Relaxed structures from a DFT study of interstitial Fe in ZnInGaO4 (R3m)

They can include metastable forms and reference structures, such as a clean host or a free molecule. Learned potentials proposed many of the starting structures, and made any amorphous part.

A periodic cell (FeGa9In9O36Zn9, net moment 4 μB), relaxed in HSE06 with forces of up to 0.17 eV/Å left:
64
Lattice="-4.966 -8.6013 0 4.966 -8.6013 0 -1.6553 -4.7785 8.5883" pbc="T T T"
Zn -0.199 -11.593 0.133
Zn 1.669 -8.366 0.152
Zn -1.447 -2.979 0.183
O 0.006 -15.293 0.549
O 1.655 -12.375 0.486
O -3.31 -9.554 0.536
O 0.084 -9.606 0.465
O 3.281 -9.573 0.491
O -1.659 -6.691 0.534
O -1.768 -12.497 0.61
O 1.661 -6.551 0.611
O 0.122 -3.892 0.621
O -0.022 -11.478 2.426
O 3.333 -11.48 2.441
O -1.624 -8.617 2.439
O 1.655 -8.574 2.421
O -0.008 -17.215 2.515
Ga 0.007 -15.291 2.502
O 1.664 -14.313 2.503
Ga 1.652 -12.409 2.503
Ga -3.294 -9.552 2.502
Ga 0.014 -9.565 2.522
Ga 3.302 -9.558 2.504
Ga -1.653 -6.703 2.5
O -1.648 -14.338 2.603
Ga -1.685 -12.431 2.572
O -3.308 -11.448 2.565
Ga 1.646 -6.655 2.572
O -0.018 -5.744 2.564
Ga 0.037 -3.842 2.59
O -1.709 -18.169 4.447
O -3.33 -15.331 4.498
O 0.019 -15.296 4.469
O -4.974 -12.419 4.505
O -1.627 -12.39 4.502
O 1.635 -12.376 4.451
O 0.015 -9.565 4.46
O -3.273 -9.533 4.47
O -1.663 -6.733 4.469
In -0.016 -17.257 5.389
In -1.692 -14.317 5.43
In 1.695 -14.296 5.398
In -1.647 -8.606 5.549
In -3.312 -11.462 5.569
In 0.003 -11.457 5.574
In 3.306 -11.467 5.567
In 1.646 -8.609 5.572
In -0.008 -5.737 5.566
O -3.3 -13.388 6.578
O -4.974 -10.485 6.569
O -1.653 -10.499 6.604
O 1.654 -10.513 6.608
O -0.012 -7.653 6.603
O -1.682 -4.786 6.571
O -1.595 -16.218 6.65
O 0 -13.458 6.669
O -3.406 -7.598 6.691
Fe 0.039 -15.312 7.576
Zn -3.286 -13.393 8.55
Zn -4.961 -10.504 8.537
Zn -1.652 -4.781 8.538
Zn -3.287 -19.126 8.56
Zn -1.676 -10.521 8.562
Zn -0.001 -7.624 8.561

A periodic cell (FeGa9In9O36Zn9), relaxed in HSE06 with forces of up to 0.20 eV/Å left:
64
Lattice="-4.966 -8.6013 0 4.966 -8.6013 0 -1.6553 -4.7785 8.5883" pbc="T T T"
Zn 0.014 -11.504 0.023
Zn -1.676 -2.943 0.007
O 3.289 -9.53 0.092
Zn -4.852 -8.552 0.135
Zn 1.523 -8.535 0.113
O -1.661 -12.418 0.523
O -1.657 -6.698 0.533
O -0.001 -3.832 0.502
O 0.024 -15.216 0.581
O 1.663 -12.517 0.624
O -3.25 -9.585 0.557
O -0.04 -9.596 0.569
O 1.638 -6.646 0.573
O -0.069 -17.273 2.327
O 3.33 -11.398 2.349
O -1.695 -14.305 2.445
O 1.706 -8.632 2.391
O 0.024 -5.701 2.444
Ga -0.091 -15.304 2.477
Ga -1.667 -12.419 2.486
O -3.315 -11.486 2.458
O -0.01 -11.494 2.459
Ga -3.296 -9.586 2.498
Ga 0 -9.595 2.521
O -1.64 -8.634 2.481
Ga -1.567 -6.728 2.461
Ga 1.653 -6.668 2.537
Ga 0.006 -3.809 2.479
Ga 1.661 -12.445 2.586
O 1.666 -14.436 2.745
Ga 3.297 -9.567 2.668
O -0.275 -15.45 4.362
O -4.988 -12.402 4.416
O -1.656 -12.422 4.425
O 1.694 -12.191 4.426
O -3.344 -9.585 4.405
O 0.055 -9.543 4.444
O -1.395 -6.788 4.386
O -1.67 -18.146 4.524
O -3.304 -15.322 4.46
Fe 1.653 -15.341 4.537
In -1.653 -14.323 5.529
In -3.306 -11.478 5.484
In 0.002 -11.451 5.475
In 3.32 -11.459 5.543
In -1.603 -8.638 5.503
In 0.006 -5.71 5.524
In -0.03 -17.239 5.575
In 1.655 -8.581 5.608
In 1.654 -14.069 6.53
O -1.664 -10.503 6.543
O -3.299 -7.765 6.52
O -1.641 -16.234 6.641
O -3.313 -13.371 6.554
O -4.942 -10.518 6.574
O 1.649 -10.507 6.619
O 0 -7.633 6.601
O -0.261 -13.178 6.716
O -1.393 -4.59 6.752
Zn -3.299 -13.399 8.519
Zn -4.946 -10.539 8.515
Zn -1.648 -10.508 8.512
Zn 1.631 -10.493 8.569
Zn 0.002 -7.655 8.554

A periodic cell (FeGa9In9O36Zn9, net moment 4 μB), relaxed in HSE06 with forces of up to 0.20 eV/Å left:
64
Lattice="-4.966 -8.6013 0 4.966 -8.6013 0 -1.6553 -4.7785 8.5883" pbc="T T T"
Zn -4.774 -8.523 0.131
Zn 1.461 -8.498 0.142
Zn -1.635 -3.088 0.149
O 3.3 -9.555 0.416
O -0.007 -15.226 0.523
O 1.585 -12.475 0.543
O -1.656 -12.43 0.523
O -1.641 -6.702 0.474
O -3.235 -9.608 0.571
O -0.06 -9.605 0.568
O 1.649 -6.628 0.565
O 0.083 -3.876 0.571
O -0.011 -17.23 2.372
Ga -0.061 -15.306 2.434
O 1.673 -14.37 2.439
Ga 1.627 -12.382 2.45
O 3.327 -11.458 2.368
O 1.659 -8.61 2.417
Ga -1.595 -6.733 2.399
O -1.676 -14.325 2.471
Ga -1.662 -12.428 2.489
O -3.3 -11.476 2.534
O -0.026 -11.468 2.496
Ga -3.284 -9.576 2.523
Ga -0.021 -9.575 2.532
Ga 3.309 -9.561 2.523
O -1.645 -8.608 2.484
Ga 1.653 -6.672 2.532
O 0.003 -5.745 2.495
Ga 0.032 -3.843 2.524
O -1.652 -18.175 4.439
O -0.052 -15.333 4.372
O -4.993 -12.433 4.441
O -1.65 -12.446 4.441
O 1.672 -12.405 4.37
O -3.324 -9.524 4.438
O -1.587 -6.727 4.405
O -3.304 -15.314 4.453
Fe 1.687 -14.415 4.474
O 0.017 -9.561 4.456
In 0.008 -17.206 5.544
In -1.653 -14.341 5.519
In -3.308 -11.475 5.497
In -0.004 -11.492 5.5
In 3.309 -11.494 5.533
In -1.655 -8.607 5.537
In 1.661 -8.611 5.524
In -0.001 -5.746 5.528
O -3.318 -13.388 6.542
O -4.966 -10.527 6.539
O -1.656 -10.523 6.534
O -1.644 -16.253 6.562
O 1.652 -10.54 6.553
O 0 -7.654 6.572
O -0.221 -13.262 6.732
O -1.447 -4.677 6.741
O -3.304 -7.936 6.759
In 1.639 -14.359 6.894
Zn -1.686 -16.254 8.522
Zn -3.303 -13.406 8.491
Zn -4.957 -10.528 8.477
Zn -1.637 -10.514 8.482
Zn 1.629 -10.495 8.52
Zn 0.018 -7.661 8.533

A periodic cell (FeGa9In9O36Zn9, charge +4, net moment 4 μB), relaxed in DD-RSH-CAM with forces of up to 0.17 eV/Å left:
64
Lattice="-4.966 -8.6013 0 4.966 -8.6013 0 -1.6553 -4.7785 8.5883" pbc="T T T"
Zn -0.016 -17.148 0.043
Zn 1.622 -14.277 0.006
Zn -3.301 -11.44 0.029
Zn 3.292 -11.421 0.025
Zn -1.88 -8.646 0.258
Zn 1.859 -8.626 0.27
Fe 0.021 -5.596 0.429
O -0.009 -9.393 0.514
O -1.548 -6.658 0.483
O -0.026 -15.249 0.61
O -1.651 -12.372 0.617
O 1.635 -12.36 0.579
O 1.612 -6.629 0.597
O 0.003 -3.763 0.648
O -3.427 -9.596 0.688
O 3.408 -9.571 0.688
O 1.694 -14.322 2.435
O -0.013 -5.699 2.447
Ga -1.653 -12.373 2.542
Ga 1.678 -12.399 2.508
O 1.656 -8.57 2.512
O -1.68 -8.545 2.492
Ga 0.022 -15.256 2.556
O -1.665 -14.296 2.629
O 0.01 -11.389 2.591
O 3.313 -11.438 2.57
Ga -3.353 -9.532 2.634
Ga -0.012 -9.491 2.577
Ga 1.677 -6.671 2.646
Ga -0.028 -3.743 2.646
O 0.006 -17.155 2.652
O -3.327 -11.447 2.672
Ga 3.346 -9.543 2.651
Ga -1.683 -6.654 2.66
O -3.39 -15.262 4.534
O 0.07 -15.226 4.516
O -5.029 -12.477 4.537
O 1.722 -12.476 4.465
O -0.073 -9.499 4.549
O -1.636 -6.612 4.53
O -1.678 -18.134 4.564
O -1.648 -12.345 4.555
O -3.241 -9.515 4.577
In 0.132 -11.47 5.295
In -1.651 -14.372 5.371
In -3.42 -11.457 5.376
In -1.665 -8.462 5.542
In -0.003 -17.16 5.601
In 1.661 -14.298 5.631
In 3.3 -11.44 5.622
In 1.643 -8.575 5.636
In -0.017 -5.705 5.679
O -1.665 -16.169 6.588
O -4.93 -10.496 6.603
O 1.577 -10.511 6.596
O -3.299 -7.605 6.639
O -3.258 -13.287 6.663
O -0.076 -13.236 6.67
O -0.027 -7.625 6.654
O -1.674 -4.74 6.663
O -1.726 -10.591 6.969
Zn -1.678 -12.612 7.554
Zn -3.284 -19.053 8.58
Zn -1.658 -16.168 8.567

A periodic cell (FeGa9In9O36Zn9, charge +3, net moment 5 μB), relaxed in DD-RSH-CAM with forces of up to 0.18 eV/Å left:
64
Lattice="-4.966 -8.6013 0 4.966 -8.6013 0 -1.6553 -4.7785 8.5883" pbc="T T T"
Zn -0.009 -17.154 0.034
Zn 1.623 -14.272 0.033
Zn -3.294 -11.431 0.044
Zn 3.283 -11.424 0.031
Zn -1.866 -8.651 0.242
Zn 1.861 -8.654 0.236
Fe -0.001 -5.578 0.247
O -0.003 -9.408 0.527
O -1.557 -6.657 0.517
O -0.025 -15.26 0.612
O -1.653 -12.377 0.622
O 1.638 -12.356 0.602
O 1.579 -6.64 0.558
O -0.003 -3.77 0.617
O -3.421 -9.583 0.679
O 3.413 -9.578 0.686
O -0.009 -5.681 2.416
O 1.685 -14.312 2.463
O -1.682 -8.555 2.478
O 1.669 -8.563 2.496
O 0.009 -17.156 2.639
Ga 0.013 -15.259 2.56
O -1.675 -14.308 2.597
Ga -1.655 -12.375 2.568
Ga 1.656 -12.386 2.555
O 3.317 -11.45 2.587
O -3.326 -11.445 2.617
O -0.001 -11.389 2.568
Ga -3.346 -9.534 2.64
Ga -0.009 -9.493 2.577
Ga 3.349 -9.542 2.648
Ga -1.669 -6.655 2.634
Ga 1.655 -6.661 2.609
Ga -0.012 -3.756 2.655
O -3.387 -15.256 4.517
O 0.053 -15.233 4.515
O -1.656 -12.371 4.55
O 1.653 -12.431 4.51
O -0.046 -9.483 4.531
O -1.637 -6.649 4.523
O -1.672 -18.126 4.553
O -4.978 -12.445 4.56
O -3.256 -9.518 4.574
In -1.659 -14.371 5.386
In -3.375 -11.415 5.511
In 0.054 -11.408 5.454
In -0.005 -17.163 5.601
In 1.665 -14.302 5.595
In 3.297 -11.436 5.607
In 1.646 -8.568 5.617
In -1.657 -8.533 5.612
In -0.023 -5.709 5.643
O -1.667 -16.175 6.595
O -4.972 -10.478 6.63
O 1.626 -10.484 6.616
O -3.308 -7.603 6.641
O -1.673 -4.746 6.649
O -3.248 -13.311 6.704
O -0.074 -13.298 6.705
O -0.014 -7.613 6.659
O -1.652 -10.628 6.854
Zn -1.659 -12.558 7.556
Zn -3.291 -19.054 8.587
Zn -1.659 -16.174 8.579

A periodic cell (FeGa9In9O36Zn9, charge +2, net moment 4 μB), relaxed in DD-RSH-CAM:
64
Lattice="-4.966 -8.6013 0 4.966 -8.6013 0 -1.6553 -4.7785 8.5883" pbc="T T T"
Zn -0.206 -11.634 0.136
Zn 1.695 -8.339 0.138
Zn -1.463 -2.978 0.2
O 0.141 -9.638 0.43
O 1.644 -12.372 0.503
O -3.309 -9.565 0.545
O 3.261 -9.573 0.503
O -1.648 -6.687 0.546
O -0.006 -15.288 0.559
O -1.777 -12.494 0.626
O 1.655 -6.549 0.626
O 0.105 -3.883 0.633
O -0.02 -11.479 2.435
O 3.326 -11.476 2.438
O -1.603 -8.63 2.408
O 1.656 -8.576 2.435
O -0.005 -17.216 2.503
Ga 0.003 -15.292 2.51
O 1.665 -14.323 2.502
Ga 1.651 -12.419 2.512
Ga -3.291 -9.557 2.502
Ga 0.03 -9.573 2.522
Ga 3.305 -9.554 2.512
Ga -1.644 -6.705 2.503
O -1.648 -14.339 2.599
Ga -1.688 -12.433 2.58
O -3.307 -11.451 2.577
Ga 1.648 -6.655 2.581
O -0.012 -5.744 2.578
Ga 0.034 -3.841 2.593
O -1.693 -18.162 4.451
O -3.32 -15.325 4.505
O 0.01 -15.296 4.473
O -4.972 -12.419 4.502
O -1.63 -12.397 4.503
O 1.64 -12.388 4.45
O 0.021 -9.568 4.453
O -3.272 -9.517 4.467
O -1.671 -6.743 4.468
In -0.006 -17.248 5.408
In -1.69 -14.313 5.441
In 1.692 -14.304 5.408
In -3.312 -11.458 5.549
In 0.003 -11.455 5.544
In -1.64 -8.611 5.525
In 1.646 -8.61 5.544
In -0.009 -5.734 5.549
In 3.309 -11.468 5.55
O -1.596 -16.222 6.639
O -3.303 -13.383 6.57
O 0.01 -13.441 6.641
O -4.971 -10.49 6.558
O -1.653 -10.491 6.584
O 1.652 -10.509 6.589
O -0.017 -7.655 6.583
O -1.676 -4.784 6.559
O -3.445 -7.565 6.689
Fe -0.002 -15.288 7.657
Zn -4.959 -10.515 8.544
Zn -1.65 -4.783 8.544
Zn -3.281 -13.397 8.56
Zn -1.671 -10.508 8.56
Zn 1.666 -10.519 8.561
Zn -0.011 -7.634 8.559

A periodic cell (FeGa9In9O36Zn9, charge +1, net moment 3 μB), relaxed in DD-RSH-CAM with forces of up to 0.17 eV/Å left:
64
Lattice="-4.966 -8.6013 0 4.966 -8.6013 0 -1.6553 -4.7785 8.5883" pbc="T T T"
Zn -3.336 -5.955 0.213
Zn -1.48 -2.74 0.213
O 1.697 -12.454 0.432
O -1.641 -12.399 0.532
O -0.019 -9.589 0.532
O -0.096 -15.338 0.566
O -3.36 -9.533 0.572
O 3.299 -9.457 0.566
O -1.603 -6.756 0.596
O 1.628 -6.679 0.556
O 0.078 -3.842 0.596
O 1.659 -14.331 2.384
O 3.305 -11.48 2.383
Ga -0.056 -15.201 2.455
O -1.703 -14.294 2.469
Ga -1.646 -12.404 2.506
Ga 1.668 -12.436 2.536
O -3.291 -11.453 2.527
O 0.037 -11.494 2.462
Ga -3.298 -9.569 2.487
Ga -0.016 -9.581 2.506
Ga 3.201 -9.559 2.456
O -1.662 -8.632 2.528
O 1.592 -8.586 2.469
Ga -1.634 -6.718 2.544
Ga 1.631 -6.68 2.517
O -0.009 -5.733 2.544
Ga 0.031 -3.834 2.544
O -0.062 -17.17 2.628
O 0.022 -15.102 4.38
O 3.155 -9.676 4.381
O -3.283 -15.311 4.466
O -4.986 -12.393 4.468
O -1.645 -12.411 4.466
O 1.675 -12.44 4.458
O -0.01 -9.58 4.466
O -3.352 -9.538 4.486
O -1.696 -6.694 4.468
In -0.189 -17.096 4.81
In -3.305 -11.505 5.51
In -0.007 -11.469 5.522
In -1.624 -8.594 5.509
In 0.003 -5.741 5.498
In -1.661 -14.317 5.554
In 1.659 -14.309 5.57
In 3.287 -11.49 5.571
In 1.633 -8.611 5.554
O -1.524 -16.326 6.472
O -3.321 -13.405 6.568
O -0.006 -13.368 6.581
O -1.722 -10.477 6.582
O 1.639 -10.519 6.581
O 0.014 -7.629 6.569
O -1.642 -4.789 6.563
O -4.974 -10.695 6.723
O -3.163 -7.553 6.722
Fe 0.658 -17.587 7.102
Zn -1.662 -16.248 8.514
Zn 3.299 -13.377 8.507
Zn -4.944 -16.236 8.551
Zn -3.314 -13.411 8.55
Zn -0.057 -13.346 8.557
Zn -1.654 -10.518 8.573
Zn 1.593 -10.487 8.557

A periodic cell (FeGa9In9O36Zn9, net moment 4 μB), relaxed in DD-RSH-CAM with forces of up to 0.24 eV/Å left:
64
Lattice="-4.966 -8.6013 0 4.966 -8.6013 0 -1.6553 -4.7785 8.5883" pbc="T T T"
Zn -0.202 -11.596 0.149
Zn 1.669 -8.362 0.164
Zn -1.451 -2.979 0.195
O 1.653 -12.368 0.495
O -3.311 -9.559 0.545
O 0.094 -9.612 0.47
O 3.27 -9.578 0.5
O -1.654 -6.688 0.543
O 0.001 -15.291 0.559
O -1.768 -12.496 0.623
O 1.661 -6.552 0.624
O 0.116 -3.889 0.632
O -0.023 -11.478 2.429
O 3.331 -11.479 2.442
O -1.624 -8.617 2.437
O 1.653 -8.573 2.424
O -0.01 -17.216 2.511
Ga 0.006 -15.292 2.506
O 1.663 -14.313 2.501
Ga 1.651 -12.41 2.507
Ga -3.295 -9.554 2.503
Ga 0.014 -9.564 2.524
Ga 3.3 -9.558 2.507
Ga -1.651 -6.702 2.502
O -1.648 -14.337 2.604
Ga -1.687 -12.432 2.576
O -3.308 -11.449 2.565
Ga 1.646 -6.653 2.576
O -0.017 -5.743 2.564
Ga 0.036 -3.842 2.592
O -1.703 -18.167 4.446
O 1.637 -12.38 4.449
O -3.325 -15.327 4.498
O 0.019 -15.297 4.467
O -4.973 -12.419 4.501
O -1.628 -12.393 4.501
O 0.016 -9.564 4.457
O -3.275 -9.531 4.467
O -1.664 -6.732 4.467
In -0.013 -17.258 5.386
In -1.689 -14.316 5.428
In 1.696 -14.297 5.394
In -1.647 -8.606 5.543
In -3.311 -11.462 5.562
In 0.004 -11.456 5.565
In 3.307 -11.467 5.561
In 1.647 -8.609 5.564
In -0.007 -5.736 5.56
O -1.589 -16.217 6.646
O -3.3 -13.387 6.566
O -4.972 -10.489 6.556
O -1.651 -10.499 6.591
O 1.654 -10.512 6.595
O -0.011 -7.655 6.591
O -1.678 -4.785 6.558
O 0.004 -13.46 6.66
O -3.41 -7.593 6.682
Fe 0.033 -15.311 7.581
Zn -4.962 -10.505 8.539
Zn -1.655 -4.783 8.539
Zn -3.286 -13.393 8.552
Zn -1.669 -10.516 8.563
Zn 1.672 -10.521 8.561
Zn -0.003 -7.633 8.563

A periodic cell (FeGa9In9O36Zn9), relaxed in DD-RSH-CAM with forces of up to 0.12 eV/Å left:
64
Lattice="-4.966 -8.6013 0 4.966 -8.6013 0 -1.6553 -4.7785 8.5883" pbc="T T T"
Zn -1.685 -2.945 0.109
Zn -4.777 -8.546 0.178
Zn 1.459 -8.524 0.186
O 3.294 -9.545 0.332
O 0.01 -15.228 0.543
O -1.649 -12.426 0.54
O -1.639 -6.716 0.5
O -0.001 -3.808 0.526
O 1.652 -12.512 0.595
O -3.222 -9.602 0.585
O -0.057 -9.645 0.594
O 1.638 -6.635 0.558
O -0.036 -17.252 2.351
Ga -0.11 -15.315 2.424
O -1.697 -14.314 2.441
O 3.282 -11.453 2.435
O 1.666 -8.614 2.393
Ga -1.541 -6.749 2.399
O 0.024 -5.702 2.438
Ga -1.66 -12.426 2.497
O -3.308 -11.477 2.5
O 0.027 -11.526 2.544
Ga -3.275 -9.582 2.521
Ga -0.004 -9.616 2.535
O -1.624 -8.633 2.5
Ga 1.648 -6.663 2.525
Ga 0.012 -3.813 2.504
O 1.67 -14.457 2.618
Ga 1.654 -12.484 2.575
Ga 3.291 -9.566 2.57
O -0.177 -15.373 4.34
O -3.311 -15.323 4.443
O -4.984 -12.415 4.432
O -1.664 -12.433 4.44
O -3.331 -9.5 4.437
O -1.473 -6.742 4.354
O -1.674 -18.171 4.461
Fe 1.663 -14.949 4.482
O 1.669 -12.631 4.536
O 0.05 -9.58 4.45
In -0.037 -17.212 5.532
In -1.684 -14.335 5.515
In -3.307 -11.464 5.489
In -0.017 -11.486 5.481
In 3.322 -11.484 5.505
In -1.602 -8.61 5.493
In 0.026 -5.727 5.514
In 1.656 -8.609 5.561
O -3.309 -7.453 6.348
O -3.315 -13.372 6.541
O 1.654 -10.561 6.549
O -4.944 -10.49 6.54
O -1.677 -10.473 6.531
O -1.645 -16.252 6.583
O 0.001 -7.645 6.572
O -0.255 -13.246 6.738
O -1.409 -4.648 6.749
In 1.65 -14 6.811
Zn -3.287 -13.423 8.501
Zn -4.944 -10.544 8.491
Zn -1.644 -10.488 8.503
Zn 1.628 -10.497 8.533
Zn 0.016 -7.658 8.545
Zn -1.646 -16.3 8.564

A periodic cell (FeGa9In9O36Zn9, net moment 4 μB), relaxed in DD-RSH-CAM:
64
Lattice="-4.966 -8.6013 0 4.966 -8.6013 0 -1.6553 -4.7785 8.5883" pbc="T T T"
Zn -4.775 -8.527 0.144
Zn 1.47 -8.504 0.155
Zn -1.633 -3.091 0.155
O 3.304 -9.563 0.428
O -0.005 -15.23 0.537
O 1.591 -12.469 0.547
O -1.659 -12.433 0.531
O -1.643 -6.704 0.488
O -3.233 -9.608 0.579
O -0.063 -9.595 0.577
O 1.65 -6.631 0.576
O 0.078 -3.879 0.581
O -0.012 -17.233 2.367
Ga -0.073 -15.309 2.436
Ga 1.628 -12.373 2.449
O 3.326 -11.458 2.372
O 1.663 -8.614 2.408
Ga -1.585 -6.736 2.403
O 1.67 -14.36 2.45
O -1.679 -14.325 2.473
Ga -1.663 -12.429 2.492
O -3.302 -11.481 2.524
O -0.028 -11.468 2.473
Ga -3.284 -9.584 2.525
Ga -0.023 -9.577 2.533
Ga 3.31 -9.567 2.53
O -1.649 -8.611 2.492
Ga 1.655 -6.673 2.534
O 0.008 -5.746 2.49
Ga 0.031 -3.845 2.526
O -1.649 -18.172 4.436
O -0.061 -15.34 4.365
O -4.996 -12.435 4.439
O -1.644 -12.442 4.439
O 1.665 -12.373 4.363
O 0.016 -9.563 4.45
O -3.326 -9.538 4.437
O -1.583 -6.729 4.393
O -3.305 -15.317 4.453
Fe 1.685 -14.409 4.454
In 0.006 -17.211 5.536
In -1.651 -14.338 5.512
In -3.309 -11.477 5.491
In -0.001 -11.489 5.504
In 3.308 -11.491 5.53
In -1.654 -8.611 5.518
In 1.658 -8.614 5.516
In -0.001 -5.743 5.521
O -3.316 -13.387 6.53
O -4.967 -10.527 6.535
O -1.656 -10.521 6.527
O 1.655 -10.53 6.549
O -1.649 -16.254 6.553
O -0.001 -7.655 6.559
O -0.203 -13.272 6.725
O -3.301 -7.914 6.75
O -1.453 -4.68 6.736
In 1.647 -14.354 6.914
Zn -1.688 -16.251 8.532
Zn -3.305 -13.406 8.492
Zn -4.962 -10.526 8.49
Zn -1.635 -10.518 8.489
Zn 1.632 -10.497 8.525
Zn 0.017 -7.664 8.536

A periodic cell (FeGa9In9O36Zn9, charge +4, net moment 6 μB), relaxed in HSE06 with forces of up to 0.14 eV/Å left:
64
Lattice="-4.966 -8.6013 0 4.966 -8.6013 0 -1.6553 -4.7785 8.5883" pbc="T T T"
Zn -0.014 -17.13 0.058
Zn -3.27 -11.438 0.067
Zn 3.265 -11.43 0.056
Zn -1.84 -8.762 0.193
Zn 1.862 -8.645 0.229
O -1.558 -6.632 0.202
Fe 0.109 -5.532 0.217
O 0.002 -9.412 0.521
O -0.034 -15.234 0.615
O -1.632 -12.377 0.625
O 1.608 -12.356 0.602
O 1.631 -6.62 0.576
O 0.013 -3.745 0.627
O -3.428 -9.589 0.683
O 3.415 -9.577 0.679
O -0.111 -5.753 2.336
O 1.749 -14.348 2.402
O -1.676 -8.472 2.411
O 1.664 -8.566 2.496
O 0.006 -17.149 2.642
Ga 0.026 -15.254 2.561
O -1.673 -14.307 2.638
Ga -1.648 -12.375 2.566
Ga 1.659 -12.397 2.551
O 3.309 -11.451 2.578
O 0.002 -11.377 2.598
Ga -3.345 -9.519 2.636
Ga -0.009 -9.478 2.586
Ga 3.345 -9.541 2.642
Ga 1.65 -6.67 2.611
Ga -0.031 -3.77 2.641
O -3.331 -11.447 2.652
Ga -1.688 -6.658 2.885
O -1.674 -18.129 4.55
O -3.432 -15.246 4.509
O 0.094 -15.222 4.512
O -5 -12.505 4.537
O 1.669 -12.478 4.499
O -0.075 -9.46 4.538
O -1.653 -12.367 4.557
O -3.229 -9.496 4.565
O -1.648 -6.659 4.687
In -1.658 -14.379 5.344
In -3.392 -11.43 5.43
In 0.072 -11.417 5.404
In -0.003 -17.157 5.586
In 3.292 -11.449 5.592
In 1.646 -8.565 5.618
In 1.643 -14.297 5.711
In -1.663 -8.565 5.722
In -0.014 -5.709 5.741
O -1.667 -16.159 6.584
O -4.957 -10.495 6.602
O 1.614 -10.491 6.605
O -3.252 -13.316 6.693
O -0.056 -13.286 6.708
O -3.335 -7.63 6.694
O 0.008 -7.635 6.71
O -1.67 -4.717 6.696
O -1.653 -10.609 6.86
Zn -1.647 -12.553 7.509
Zn -3.281 -19.04 8.563
Zn -0.138 -18.989 8.554
Zn -1.662 -16.163 8.556

A periodic cell (FeGa9In9O36Zn9, charge +3, net moment 5 μB), relaxed in HSE06:
64
Lattice="-4.966 -8.6013 0 4.966 -8.6013 0 -1.6553 -4.7785 8.5883" pbc="T T T"
Zn -3.344 -11.403 0.031
Zn -1.692 -8.564 0.03
Zn 1.679 -8.572 0.044
Zn -0.01 -5.676 0.032
Fe -0.001 -11.302 0.227
Zn -3.099 -5.79 0.219
Zn 3.094 -5.786 0.225
O -0.002 -15.151 0.525
O -1.564 -12.383 0.511
O 1.588 -12.369 0.551
O -3.336 -9.489 0.594
O -0.005 -9.497 0.609
O 3.32 -9.512 0.613
O -0.027 -3.786 0.602
O -1.547 -6.717 0.675
O 1.539 -6.721 0.667
O -0.009 -11.418 2.421
O -1.682 -14.288 2.472
O 1.673 -14.298 2.492
O -3.281 -11.445 2.459
O -0.001 -17.124 2.576
Ga -0.007 -15.226 2.572
Ga -1.668 -12.388 2.633
Ga 1.653 -12.394 2.605
O 3.293 -11.441 2.604
Ga -3.31 -9.52 2.553
Ga 3.312 -9.51 2.563
O -1.65 -8.584 2.586
O 1.639 -8.58 2.616
Ga -1.618 -6.675 2.645
Ga 1.62 -6.667 2.635
O 0.007 -5.686 2.64
Ga 0.013 -3.789 2.557
Ga -0.014 -9.497 2.654
O -1.659 -18.105 4.546
O -0.043 -15.211 4.528
O -4.908 -12.368 4.515
O -1.638 -12.387 4.528
O 1.576 -12.392 4.519
O -3.307 -9.568 4.51
O -3.259 -15.248 4.571
O -0.016 -9.581 4.563
O -1.671 -6.659 4.556
In 3.308 -11.5 5.394
In 0.052 -17.143 5.451
In 1.592 -8.547 5.513
In -1.657 -14.274 5.625
In 1.646 -14.302 5.625
In -3.301 -11.437 5.608
In -1.67 -8.569 5.617
In -0.004 -5.694 5.61
In -0.023 -11.446 5.654
O -3.346 -7.619 6.626
O -0.003 -7.612 6.643
O -1.667 -4.702 6.606
O -0.014 -13.352 6.674
O -3.307 -13.34 6.656
O -1.673 -10.479 6.662
O -5.033 -10.432 6.709
O 1.713 -10.446 6.71
O -1.65 -16.349 6.838
Zn -1.656 -18.28 7.572
Zn -1.661 -21.905 8.576
Zn 1.673 -16.186 8.584

A periodic cell (FeGa9In9O36Zn9, charge +1, net moment 3 μB), relaxed in DD-RSH-CAM with forces of up to 0.14 eV/Å left:
64
Lattice="-4.966 -8.6013 0 4.966 -8.6013 0 -1.6553 -4.7785 8.5883" pbc="T T T"
Zn -3.356 -5.964 0.223
Zn -1.483 -2.72 0.224
O 1.704 -12.457 0.45
O -1.638 -12.403 0.531
O -0.013 -9.59 0.531
O -0.101 -15.356 0.579
O -3.356 -9.536 0.577
O 3.312 -9.444 0.579
O -1.603 -6.743 0.589
O 1.622 -6.675 0.558
O 0.068 -3.849 0.589
O 1.653 -14.341 2.39
O 3.311 -11.47 2.39
Ga -0.058 -15.221 2.471
O -1.702 -14.305 2.461
Ga -1.646 -12.41 2.498
Ga 1.666 -12.434 2.515
O -3.296 -11.463 2.513
O 0.032 -11.491 2.471
Ga -3.296 -9.57 2.503
Ga -0.011 -9.578 2.498
Ga 3.218 -9.548 2.471
O -1.657 -8.622 2.513
O 1.601 -8.582 2.461
Ga -1.638 -6.713 2.539
Ga 1.622 -6.675 2.509
Ga 0.025 -3.833 2.539
O -0.021 -5.726 2.563
O -0.05 -17.177 2.657
O -3.311 -15.295 4.447
O 0.007 -15.111 4.388
O 1.674 -12.439 4.447
O 3.155 -9.659 4.388
O -4.992 -12.381 4.466
O -1.648 -12.422 4.454
O -3.315 -9.559 4.469
O -0.002 -9.571 4.454
O -1.71 -6.695 4.466
In -0.185 -17.1 4.879
In -3.301 -11.505 5.494
In -0.001 -11.472 5.509
In -1.623 -8.597 5.494
In -0.007 -5.734 5.485
In -1.682 -14.306 5.552
In 1.652 -14.313 5.571
In 3.286 -11.483 5.571
In 1.613 -8.599 5.552
O -1.651 -16.253 6.476
O -3.335 -13.388 6.563
O -0.004 -13.368 6.579
O -1.687 -10.498 6.565
O 1.641 -10.521 6.579
O -0.008 -7.625 6.563
O -1.65 -4.785 6.555
O -4.961 -10.722 6.753
O -3.129 -7.55 6.753
Fe -4.187 -9.054 7.112
Zn -1.647 -16.257 8.488
Zn -4.942 -16.239 8.547
Zn -3.31 -13.411 8.548
Zn -1.653 -10.519 8.549
Zn -1.658 -4.782 8.499
Zn -0.052 -13.345 8.561
Zn 1.596 -10.492 8.561
